{"compound": "rhombohedral ordered Cd0.5Hg0.5Se0.25Te0.75", "space_group": "R3m, rhombohedral", "system": "Sb(Hg) (next to 4 Te), on 1 of 8 sublattice sites", "method": "DFT-PBE", "substitution energy E_sub [eV]": 1.1}
{"compound": "trigonal Al3Ga3Sb2As4", "space_group": "P3m1, trigonal", "method": "r²SCAN+D3(BJ)", "remark": "doubtful: it includes the strain energy of another functional's geometry", "ΔEf [eV/atom]": -0.4}
{"compound": "cubic nickel silicide NiSi2", "space_group": "Fm-3m, cubic", "system": "(110) surface plane, 7.6 Å slab", "method": "revPBE", "theoretical Eg [eV]": 0.0}
{"compound": "cubic platinum palladium silicide PtPdSi", "space_group": "F-43m, cubic", "system": "Ag(Pd), on 1 of 8 sublattice sites", "method": "PET-OMAD-S (machine-learned potential)", "substitution energy E_sub [eV]": 1.6}
{"compound": "Sc2AlInN4", "space_group": "Pmm2", "method": "LAK", "remark": "doubtful: it includes the strain energy of another functional's geometry", "energy of mixing ΔE_mix (reference states: ScInN2 and ScAlN2, both in space group Pmmn) [meV per atom]": 77.72}
{"compound": "In3Ga3Al2N8", "space_group": "P3m1", "system": "neutral Ga vacancy (site 3 of 3), 48-atom cell", "method": "DFT-PBE", "average outward relaxation of the first-neighbor shell around the defect [Å]": 0.362, "maximum host-atom displacement [Å]": 0.405}
{"compound": "monoclinic ordered ZnS0.2Se0.4Te0.4", "space_group": "Cm, monoclinic", "system": "Vac(Zn)^0 (next to 4 Te), supercell size: 30 atoms, reference: pure elements", "method": "DFT-PBEsol", "energy of formation [eV]": 1.6}
{"compound": "chromium iodide CrI3", "system": "2D sheet", "method": "DFT-PBEsol", "largest on-site spin moment [μB]": 2.892}
{"compound": "trigonal cadmium tin molybdenum oxide CdSnMoO6", "space_group": "P312, trigonal", "system": "(11-20) surface plane, 10.7 Å slab", "method": "revTPSS", "EA [eV]": 5.4}
{"compound": "rhombohedral GeIn2Te4", "space_group": "R3m, rhombohedral", "method": "rev-vdW-DF2", "mean atomic volume [Å^3/atom]": 30}
{"compound": "orthorhombic zinc cadmium tin oxide ZnCdSnO4", "space_group": "Pmc21, orthorhombic", "method": "DFT-PBEsol", "effective mass of electrons [m0]": 0.16}
{"compound": "monoclinic ordered W0.25Mo0.75S1.25Se0.75", "space_group": "Pm, monoclinic", "system": "Vac(Mo)^0 (next to 4 S and 2 Se), supercell of 24 atoms", "method": "DFT (LDA)", "theoretical ε(lowest unoccupied) − ε(highest occupied) [eV]": 0.063}
{"compound": "low cristobalite (SiO2)", "system": "(110) surface plane, 10.5 Å slab", "method": "HSE06@PBE", "theoretical lowest direct band-gap energy E_dir [eV]": 4.473, "measured": "bulk SiO2 (P42/mnm): optical gap 8.75 eV (single crystal, 290 K, optical absorption threshold)"}
{"compound": "CaNiPI", "space_group": "R3m", "system": "sheet, 3 layers", "method": "DFT (LDA)", "remark": "doubtful", "work function [eV]": 5.6}
{"compound": "gray Se", "system": "Sb(Se), on 1 of 27 sublattice sites", "method": "DFT-PBE", "remark": "doubtful", "substitution energy E_sub [eV]": -0.2}
{"compound": "Ca4SiBr4", "space_group": "P-43m", "method": "DFT-PBE", "mean atomic volume [Å^3/atom]": 36}
{"compound": "orthorhombic ordered Sn0.5Ge0.5Se0.5Te0.5", "space_group": "Pmc21, orthorhombic", "method": "DFT-r2SCAN", "remark": "doubtful: it includes the strain energy of another functional's geometry", "ΔEf [eV/atom]": -0.2}
{"compound": "Rh3Si2", "space_group": "P-3m1", "system": "(0001) surface, 5.0 Å film", "method": "DFT-PBEsol", "γ_surf [J m⁻²]": 1.9}
{"compound": "LaGaSb2", "space_group": "C2221", "system": "(110) surface, 8.5 Å film", "method": "DFT-r2SCAN", "work function [eV]": 4.5}
{"compound": "monoclinic hafnium zirconium tin oxide Hf2ZrSnO8", "space_group": "Cm, monoclinic", "method": "DFT-PBE", "crystal density [g cm⁻³]": 6.679, "average nearest-neighbor distance ⟨dNN⟩ [Å]": 2.073, "a [Å]": 11.47, "unit-cell parameter b [Å]": 4.012, "c lattice constant [Å]": 8.020, "cell angle beta (conventional cell) [degrees]": 110.6}
{"compound": "monoclinic ordered MoS0.5SeTe0.5", "space_group": "P21/m, monoclinic", "method": "DFT-PBE", "orientationally averaged effective hole mass (harmonic average) [m0]": 1.101}
{"compound": "Th2S3-type Ti2O3", "space_group": "Pnma", "system": "(100) surface, 3.9 Å film", "method": "DFT-PBEsol", "ionization energy [eV]": 4.5}
{"compound": "trigonal ordered CdS0.5Se0.5", "space_group": "P3m1, trigonal", "system": "Bi(Se), on 1 of 9 sublattice sites", "method": "DFT-PBE", "remark": "doubtful", "total spin moment ms of the cell [μB]": 1}
{"compound": "kochkarite (PbBi4Te7)", "space_group": "P-3m1", "system": "neutral Bi vacancy (site 2 of 2), 36-atom cell, from the pure elements", "method": "DFT (LDA)", "remark": "doubtful: it includes the strain energy of another functional's geometry", "energy of formation [eV]": 2.9}
{"compound": "YAl3N4", "space_group": "C2/m", "method": "SCAN", "remark": "doubtful: it includes the strain energy of another functional's geometry", "ΔEf [eV/atom]": -1.4}
{"compound": "monoclinic SnIn intermetallic", "space_group": "C2/m, monoclinic", "system": "(010) surface plane, 10.1 Å slab", "method": "DFT-r2SCAN", "DOS within ~0.2 eV of EF [states/eV per atom]": 0.485}
{"compound": "rhombohedral ZrSiC2", "space_group": "R3m, rhombohedral", "system": "C(i)^0, supercell of 28 atoms", "method": "HSE06@PBE", "theoretical maximum gap around the Fermi energy [eV]": 0.750, "theoretical ε(lowest unoccupied) − ε(highest occupied) [eV]": 0.750}
{"compound": "hexagonal lithium niobium oxide LiNbO2", "space_group": "P63/mmc, hexagonal", "method": "DFT-PBEsol", "ΔEf [eV/atom]": -2.5}
{"compound": "monoclinic ordered PbSe0.8Te0.2", "space_group": "C2/m, monoclinic", "method": "DFT-PBE", "theoretical Eg [eV]": 0.4}
{"compound": "monoclinic tin silicide SnSi2", "space_group": "C2/m, monoclinic", "method": "r²SCAN+SOC", "DOS within ~0.4 eV of EF [states/eV per atom]": 0.117}
{"compound": "GaAlS3", "space_group": "C2/m", "system": "(100) surface, 7.6 Å film", "method": "DFT-r2SCAN", "remark": "doubtful: it includes the strain energy of another functional's geometry", "γ_surf [J m⁻²]": 0.1}
{"compound": "monoclinic Si2GeN4", "space_group": "P21/m, monoclinic", "system": "(010) surface plane, 4.4 Å slab", "method": "HSE06@PBE", "EA [eV]": 4.9}